DFT results

r2SCAN with spin-orbit coupling predicts that La3CuO2S3 in Pnma (on the r2SCAN structure) has a calculated lowest direct bandgap of 1.23 eV.
Measurements on Cs2ZnGe3Se8 (P212121) find a band gap of 2.31 eV (orthorhombic). HSE06 with spin-orbit coupling predicts that Cs2ZnGe3Se8 in #19 (on the r2SCAN+rVV10 structure) has a calculated lowest direct bandgap of 2.26 eV.
In the lab, ZnSiAs2 (I-42d) shows a smallest direct gap of 2.13 eV (chalcopyrite, 300 K, A transition, pseudodirect material). HSEsol gives chalcopyrite ZnSiAs2 a calculated lowest direct bandgap of 1.67 eV.
PBE0 predicts that MnGeP2 in I-42d (on the r2SCAN structure) has a calculated lowest direct bandgap of 3.03 eV.
When CdMoTeO6 (P-421m) is measured, the band gap is 3.59 eV (tetragonal). G0W0@PBE gives CdMoTeO6 in #113 (on the r2SCAN+rVV10 structure) a calculated lowest direct bandgap of 4.92 eV.
PBE0 predicts that red lead (Pb3O4) has a calculated lowest direct bandgap of 2.91 eV.
LAK gives Li2WO3(TeO3) in #14 (on the r2SCAN structure) a calculated lowest direct bandgap of 4.20 eV.
When BeAl2O4 (Pnma) is measured, the band gap is 9.0 eV (chrysoberyl, single crystal). B3LYP predicts that chrysoberyl (BeAl2O4) has a calculated lowest direct bandgap of 8.64 eV.
revPBE predicts that xenotime ErPO4 (remark: 4f levels left out) has a calculated lowest direct bandgap of 5.88 eV.
Experimentally, CsBi4Te6 (C2/m) has a band gap of 0.1 eV (approximate value). r2SCAN0 gives CsBi4Te6 in #12 a calculated lowest direct bandgap of 1.48 eV.
DFT-HSE06 gives Pd3P2S8 in #164 a calculated lowest direct bandgap of 2.84 eV.
Experimentally, CsAuBr3 (I4/mmm) has a band gap of 1.6 eV (optical measurement). PBE0 gives tetragonal CsAuBr3 perovskite a calculated lowest direct bandgap of 2.23 eV.
As measured, In0.5Al0.5P (zincblende random alloy, F-43m) has a smallest direct gap of 2.6 eV (film, low-temperature optical absorption). HSEsol gives ordered In0.5Al0.5P in #122 a calculated lowest direct bandgap of 2.23 eV.
When NiWO4 (P2/c) is measured, the smallest direct gap is 3.0 eV (nanostructure, UV-Vis-NIR absorbance). optB88-vdW predicts that NiWO4 in #13 has a calculated lowest direct bandgap of 1.23 eV.
r2SCAN, corrected for spin-orbit coupling predicts that CsTa3O6(SeO3)2 in #164 has a calculated lowest direct bandgap of 3.08 eV.
DD-RSH-CAM with spin-orbit coupling predicts that NaIn(TeO3)2 in #61 (on the r2SCAN structure) has a calculated lowest direct bandgap of 5.48 eV.
r2SCAN+rVV10 gives perovskite KZnF3 a calculated lowest direct bandgap of 6.69 eV.
As measured, SrTa2O6 (Pnma) has a band gap of 4.4 eV (orthorhombic). evGW0 predicts that SrTa2O6 in Pnma (on the r2SCAN structure) has a calculated lowest direct bandgap of 5.55 eV.
Experimentally, RbBr (Fm-3m) has a band gap of 7.2 eV (rock salt, mostly low-temperature values). QSGW predicts that rock-salt RbBr (on the r2SCAN+rVV10 structure) has a calculated lowest direct bandgap of 8.55 eV.
Measurements on NaSb (P21/c) find a band gap of 0.82 eV. G0W0@r2SCAN predicts that NaSb in #14 (on the r2SCAN+rVV10 structure) has a calculated lowest direct bandgap of 1.31 eV.
Experiment gives Ag2GeS3 (Cmc21) a smallest direct gap of 2.13 eV (powder, UV-vis diffuse reflectance). PBEsol-1/2 predicts that Ag2GeS3 in #36 (on the r2SCAN structure) has a calculated lowest direct bandgap of 1.65 eV.
HISS predicts that NbI5 in #2 (on the r2SCAN+rVV10 structure) has a calculated lowest direct bandgap of 1.65 eV.
When GeSe (Pnma) is measured, the smallest direct gap is 1.15 eV (single crystal, room-temperature absorption). G0W0@HSE06 predicts that α-GeSe in #62 (on the r2SCAN+rVV10 structure) has a calculated lowest direct bandgap of 1.61 eV.
In experiments on ZnAs2 (P21/c), the band gap is 0.9 eV (298 K). r2SCAN0 gives monoclinic ZnAs2 a calculated lowest direct bandgap of 1.68 eV.